First-principles data

Calculations on orthorhombic Mg$_{5}$Si$_{2}$N$_{6}$ (space group #21) with HSE06 yield a volume per atom of 10.4 Å3/atom. Calculations on triclinic CsInSi$_{7}$Te$_{12}$ (space group #1) with HSE06 yield a volume per atom of 47.7 Å3/atom. With r2SCAN, we obtain for tetragonal Sc$_{4}$AsSe$_{3}$ (space group #139) a volume per atom of 20.4 Å3/atom. Calculations on rhombohedral MgAg$_{3}$ (space group #166) with r2SCAN yield a volume per atom of 17.4 Å3/atom. In the lab, MgAg3 (Pm-3m) shows a volume of 17.34 Å³/atom (diffraction). Calculations on orthorhombic TiSnO$_{4}$ (space group #30) with r2SCAN yield a volume per atom of 11.1 Å3/atom. With r2SCAN, we obtain for Hf3Ti4GeO16 (space group P2/c) a volume per atom of 10.4 Å3/atom. Calculations on Pb2GaSbSe5 (space group Pnma) with r2SCAN yield a volume per atom of 29.3 Å3/atom. With r2SCAN, we obtain for tetragonal Cu$_{3}$AgZn$_{4}$ (space group #139) a volume per atom of 13.2 Å3/atom. Calculations on monoclinic ordered Rb$_{0.75}$Li$_{0.25}$Br (space group #12) with r²SCAN+rVV10 yield a volume per atom of 35.3 Å3/atom. With r²SCAN+rVV10, we obtain for orthorhombic Rb$_{2}$Te$_{2}$ (space group #55) a volume per atom of 38.9 Å3/atom. Calculations on Ag6Sn9GeP12 (space group I-4) with r²SCANh yield a volume per atom of 22.8 Å3/atom. Calculations on monoclinic Li$_{2}$In$_{2}$AlGe$_{2}$As (space group #9) with r2SCAN yield a volume per atom of 21.6 Å3/atom. With r2SCAN, we obtain for rhombohedral Mg$_{2}$IrTcO$_{6}$ (space group #146) a volume per atom of 10.4 Å3/atom. With PBEsol, we obtain for Hf2HgC (space group P63/mmc) a volume per atom of 16.8 Å3/atom. With r²SCAN+rVV10, we obtain for InGa5Hf9N9S3Cl3 (space group P-3) a volume per atom of 16.8 Å3/atom. Calculations on rhombohedral bismuth oxychloride (space group #166) with r²SCAN+rVV10 yield a volume per atom of 21.2 Å3/atom. Measurements on BiOCl (P4/nmm) find a volume of 18.59 Å³/atom (diffraction). Calculations on tetragonal Sc$_{2}$IrPt (space group #123) with r2SCAN yield a volume per atom of 17.1 Å3/atom. Calculations on rhombohedral ordered PbTe$_{0.75}$S$_{0.25}$ (space group #166) with r²SCAN+rVV10 yield a volume per atom of 32.0 Å3/atom. Calculations on cubic NbW$_{3}$ (space group #225) with r2SCAN yield a volume per atom of 16.3 Å3/atom. Calculations on monoclinic ScV$_{2}$MoC$_{3}$H (space group #12) with r2SCAN yield a volume per atom of 10.1 Å3/atom. With r2SCAN, we obtain for monoclinic NiCu$_{4}$Al$_{5}$ (space group #12) a volume per atom of 13.4 Å3/atom. With r2SCAN, we obtain for Ti4N3 (space group C2/m) a volume per atom of 10.8 Å3/atom. Calculations on LiNb3O8 (space group C2/c) with HSE06 yield a volume per atom of 11.4 Å3/atom. Experimentally, LiNb3O8 (P21/c) has a volume of 11.40 Å³/atom (diffraction). Calculations on rhombohedral SrBiFeTiO$_{6}$ (space group #146) with r²SCAN+U yield a volume per atom of 12.4 Å3/atom.